wurtzite BN, uniaxial [112̄0] strain of -1.2%
functional: DFT (r2SCAN)
mean atomic volume: 5.9 Å3/atom
experiment: unstrained BN (F-43m): volume = 5.91 Å³/atom (diffraction)

Ni2CuSn (P4/mmm)
functional: hybrid DFT (HSE06)
D(E) averaged from about 0.4 eV below to about 0.4 eV above EF: 0.343 states/eV per atom

Ti-Rh-Pt-Ga compound Ti₂RhPtGa₂ (No. 187)
functional: DFT (r2SCAN)
remark: without LO-TO splitting
ω_max(Γ): 303 cm⁻¹

Hf-Ta-V compound Hf₅Ta₃V₄ (No. 107)
functional: hybrid DFT (HSE06)
D(E) averaged from about 0.4 eV below to about 0.4 eV above EF: 0.888 states/eV per atom
ΔH_mix relative to Ta₂V (P4/nmm) and Hf₂V (P4/nmm): 62.78 meV/atom

PdNiGe (P4/nmm)
functional: DFT (r2SCAN)
a-axis lattice constant: 3.609 angstrom
unit-cell edge length c: 6.217 angstrom
D_calc: 9.752 g/cm³
mean nearest-neighbour distance: 2.392 angstrom
experiment: a = 3.595, c = 6.272 Å (PbFCl type, X-ray diffraction), density = 9.74 g/cm³ (PbFCl type, X-ray density, X-ray diffraction)

Lu3SnC (Pm-3m)
functional: hybrid DFT (HSE06)
remark: doubtful: it includes the strain energy of another functional's geometry
enthalpy of formation: -0.75 eV/atom

Na4Cu2PSb (Amm2)
functional: DFT (PBEsol)
bulk elastic modulus: 31 GPa

Hg₃Sb₂BrCl (No. 1)
functional: rVV10
mean nearest-neighbour distance of Cl: 2.492 angstrom

Ga4BP5 (R3m)
functional: PET-OMAD-S (machine-learned potential)
bulk elastic modulus: 89 GPa

zinc lead phosphide (ZnPbP₂) (No. 122)
functional: WC
lowest zone-centre optic mode frequency (negative when imaginary): 53.61 cm⁻¹

SrAu2CuSn (I-4m2)
functional: vdW-DF2
remark: doubtful: it relaxed to a cell whose proportions differ from the given one's by over 8%
D(E) averaged from about 0.2 eV below to about 0.2 eV above EF: 0.400 states/eV per atom

strontium silver gold antimonide (Sr₂AgAu₄Sb₃) (No. 115)
functional: r²SCAN+SOC
enthalpy of formation: -0.58 eV/atom

SnGeCO₆ (No. 149)
functional: DFT (PBEsol)
enthalpy of formation: -0.91 eV/atom

nickel selenide (NiSe) (No. 166), keeping the NiTe lattice
functional: HSEsol
computed VBM–CBM gap: 0.00 eV

Ta-W-Mo compound Ta₃W₂Mo (No. 123)
functional: SG4
D(E) averaged from about 0.2 eV below to about 0.2 eV above EF: 0.716 states/eV per atom

LaYAgMg (P4mm)
functional: DFT (r2SCAN)
D(E) averaged from about 0.2 eV below to about 0.2 eV above EF: 0.926 states/eV per atom
average electron speed at the Fermi level: 2.744 10⁵ m/s
direction-averaged Drude plasma frequency: 3.123 eV
in-plane Drude plasma frequency: 3.246 eV
intraband plasma frequency ωp (E ∥ c): 2.864 eV
bulk resistivity × MFP, directional mean: 21.45 10⁻¹⁶ Ω m²

Ag₄S₃O₃ (No. 1)
functional: TASK
computed Eg (direct): 0.394 eV

MgY₂SiO₆ (No. 148)
functional: DFT (PBEsol)
remark: doubtful
directionally averaged hole effective mass (harmonic mean): 1.962 m_e

barium titanium oxide (BaTiO₃) (No. 38), under +1.12% shear between [100] and [001]
functional: DFT (r2SCAN)
low-frequency dielectric constant: 53.8
experiment: unstrained BaTiO3 (orthorhombic, Amm2): static permittivity = 800 (213 to 268 K, approximate, below 1e8 Hz)

cobalt manganese nickel boride (Co₂MnNiB₂) (No. 42)
functional: r²SCAN+rVV10
enthalpy of formation: -0.32 eV/atom

ZrGaSi2 (I4/mmm)
functional: hybrid DFT (HSE06)
mean atomic volume: 16.1 Å3/atom

LaScO2Te (I4mm)
functional: hybrid DFT (HSE06)
enthalpy of formation: -3.03 eV/atom

CdSnTe2 (R-3m), on the lattice of MgSnTe2
functional: DFT (PBEsol)
ρab (phonon-limited, 300 K): 66.56 uOhm cm
phonon-limited resistivity along the c axis at room temperature: 66.83 uOhm cm
dimensionless electron–phonon coupling λel-ph: 0.633
mean free path of electrons at room temperature: 4.585 nm

lanthanum scandium indium nitride (LaSc₂In₃N₆) (No. 156)
functional: DFT (PBEsol)
bulk elastic modulus: 174 GPa

SnGeSi4 (Imm2)
functional: PET-OMAD-S (machine-learned potential)
remark: without LO-TO splitting
ω_max(Γ): 457 cm⁻¹

SrMgSi (P42/mmc)
functional: DFT (PBEsol)
enthalpy of formation: -0.10 eV/atom

CsNaPH (No. 156)
functional: DFT (PBEsol)
bulk elastic modulus: 16 GPa

Rh-Pt-Al compound RhPtAl₂ (No. 65), keeping the RhNiAl₂ lattice
functional: hybrid DFT (HSE06)
remark: doubtful: it relaxed to a cell whose proportions differ from the given one's by over 8%
D(E) averaged from about 0.2 eV below to about 0.2 eV above EF: 0.242 states/eV per atom
average electron speed at the Fermi level: 9.073 10⁵ m/s

Cd-Pt-Ag compound Cd₃Pt₄Ag (No. 139)
functional: DFT (PBEsol)
enthalpy of formation: -0.25 eV/atom

silver zinc indium oxide (AgZn₃InO₅) (No. 1)
functional: DFT (PBEsol)
enthalpy of formation: -1.20 eV/atom

Mo-Ru-Ir-Rh compound Mo₂Ru₃Ir₂Rh (No. 38)
functional: DFT (PBEsol)
enthalpy of formation: -0.25 eV/atom

indium tantalum selenide (InTaSe₄) (No. 13), uniaxial [100] strain of +1%
functional: DFT (PBEsol)
D(E) averaged from about 0.4 eV below to about 0.4 eV above EF: 0.228 states/eV per atom
E(ε) − E(0): 0.307 meV/atom
uniaxial tensile stress (negative in compression): 0.455 GPa